Simulation summary

| Formula | Space group | Case | Functional | Result | lab value |
|---|---|---|---|---|---|
| CuAu-I ordered In0.5Ga0.5As | P-4m2 | - | GGA-PBEsol | elastic constant C44 42.23 GPa; Poisson's ratio (Hill average) 0.275; Vickers hardness (empirical estimate) 4.890 GPa; longitudinal speed of sound in a polycrystal 4.370 km/s; transverse speed of sound in a polycrystal 2.434 km/s; elastic Debye temperature 274.5 K | - |
| Zr2TiN | P63/mmc | - | PET-MAD-S 1.6 (machine-learned potential) | elastic constant C44 53.38 GPa; Poisson's ratio (Hill average) 0.255; longitudinal speed of sound in a polycrystal 5.986 km/s; transverse speed of sound in a polycrystal 3.430 km/s; elastic Debye temperature 441.1 K | - |
| TaP | I41md | at 8 GPa | PET-OMAD-S (machine-learned potential) | elastic constant C44 114.6 GPa; Poisson's ratio (Hill average) 0.285; longitudinal speed of sound in a polycrystal 5.776 km/s; transverse speed of sound in a polycrystal 3.165 km/s; elastic Debye temperature 427.1 K | - |
| fluorite-type lanthanum dihydride | Fm-3m | - | GGA-PBEsol | elastic constant C44 47.45 GPa; Drude plasma energy (mean over directions) 3.932 eV; resistivity times mean free path, ρλ (mean over directions) 16.83 10⁻¹⁶ Ω m²; Poisson's ratio (Hill average) 0.289; longitudinal speed of sound in a polycrystal 4.542 km/s; transverse speed of sound in a polycrystal 2.476 km/s | LaH2 (Fm-3m): plasma energy 3.88 eV (film, ellipsometry) |
| In2NP | P3m1 | - | PET-OMAD-S (machine-learned potential) | elastic constant C44 27.55 GPa; Poisson's ratio (Hill average) 0.317; Vickers hardness (empirical estimate) 5.368 GPa; longitudinal speed of sound in a polycrystal 4.844 km/s; transverse speed of sound in a polycrystal 2.509 km/s; elastic Debye temperature 307.1 K | - |
| thallium bismuth disulfide (TlBiS2) | R-3m | at 2 GPa | PET-OMAD-S (machine-learned potential) | elastic constant C44 37.36 GPa; Poisson's ratio (Hill average) 0.299; longitudinal speed of sound in a polycrystal 3.233 km/s; transverse speed of sound in a polycrystal 1.730 km/s; elastic Debye temperature 196.8 K | - |
| NaI | Fm-3m | - | GGA-PBEsol | elastic constant C44 6.73 GPa; Poisson's ratio (Hill average) 0.273; longitudinal speed of sound in a polycrystal 2.781 km/s; transverse speed of sound in a polycrystal 1.554 km/s; elastic Debye temperature 160.7 K | C44 7.37 GPa (single crystal, 293 K, ultrasonic), Poisson's ratio 0.261 (rock salt, single crystal, 300 K, Hill average of single-crystal constants, resonance), longitudinal speed of sound 2.731 km/s (NaCl structure, polycrystal, derived from elastic constants and density, VRH average), transverse speed of sound 1.518 km/s (NaCl structure, polycrystal, derived from elastic constants and density, VRH average), Debye temperature 164 K (cubic, single crystal) |
| AlNbRhRu | P4mm | - | PET-OMat-S (machine-learned potential) | elastic constant C44 89.91 GPa; Poisson's ratio (Hill average) 0.343; longitudinal speed of sound in a polycrystal 5.781 km/s; transverse speed of sound in a polycrystal 2.829 km/s; elastic Debye temperature 384.6 K | - |
| L12 LaTl3 | Pm-3m | - | GGA-PBEsol | elastic constant C44 28.89 GPa; Poisson's ratio (Hill average) 0.304; longitudinal speed of sound in a polycrystal 2.776 km/s; transverse speed of sound in a polycrystal 1.473 km/s; elastic Debye temperature 162.3 K | - |
| B1 calcium monotelluride | - | at 0.5 GPa | GGA-PBEsol | elastic constant C44 18.77 GPa; Poisson's ratio (Hill average) 0.245; longitudinal speed of sound in a polycrystal 4.147 km/s; transverse speed of sound in a polycrystal 2.411 km/s; elastic Debye temperature 254.2 K | - |
| sodium lanthanum oxide (NaLaO2) | R-3m | - | PET-OMAD-S (machine-learned potential) | elastic constant C44 53.44 GPa; Poisson's ratio (Hill average) 0.330; longitudinal speed of sound in a polycrystal 7.294 km/s; transverse speed of sound in a polycrystal 3.678 km/s; elastic Debye temperature 495.1 K | - |
| 3C-metallic silver | - | - | r2SCAN meta-GGA | elastic constant C44 45.06 GPa; Drude plasma energy (mean over directions) 9.338 eV; resistivity times mean free path, ρλ (mean over directions) 8.497 10⁻¹⁶ Ω m²; Poisson's ratio (Hill average) 0.370; longitudinal speed of sound in a polycrystal 3.715 km/s; transverse speed of sound in a polycrystal 1.685 km/s | C44 46.1 GPa (single crystal), plasma energy 9.2 eV (Drude fit with constant interband permittivity), Poisson's ratio 0.367 (293 K, isotropic aggregate), longitudinal speed of sound 3.6 km/s (typical value), transverse speed of sound 1690 m/s (fcc) |
| Ti2CuAl | I4/mmm | - | EAM (force field) | elastic constant C44 56.14 GPa; Poisson's ratio (Hill average) 0.350; longitudinal speed of sound in a polycrystal 5.525 km/s; transverse speed of sound in a polycrystal 2.653 km/s; elastic Debye temperature 351.8 K | - |
| rock salt zirconium(IV) carbide | Fm-3m | at 1.5 GPa | GGA-PBEsol | elastic constant C44 157.2 GPa; Poisson's ratio (Hill average) 0.211; longitudinal speed of sound in a polycrystal 8.375 km/s; transverse speed of sound in a polycrystal 5.071 km/s; elastic Debye temperature 715.9 K | ZrC (Fm-3m) at ambient pressure: longitudinal speed of sound 8.24 km/s (298 K); ZrC (NaCl type, Fm-3m) at ambient pressure: Debye temperature 649 K (calorimetric); ZrC (cubic, Fm-3m) at ambient pressure: C44 159.3 GPa (single crystal, 298 K), Poisson's ratio 0.196 (polycrystal, 293 K) |
| TiCu2Al | Fm-3m | at 8 GPa | GGA-PBEsol | elastic constant C44 126.8 GPa; Poisson's ratio (Hill average) 0.321; longitudinal speed of sound in a polycrystal 6.502 km/s; transverse speed of sound in a polycrystal 3.338 km/s; elastic Debye temperature 478.3 K | - |
| MgSSe2Zn2 | I-4m2 | - | PET-OMat-S (machine-learned potential) | elastic constant C44 29.86 GPa; Poisson's ratio (Hill average) 0.314; longitudinal speed of sound in a polycrystal 4.614 km/s; transverse speed of sound in a polycrystal 2.403 km/s; elastic Debye temperature 279.6 K | - |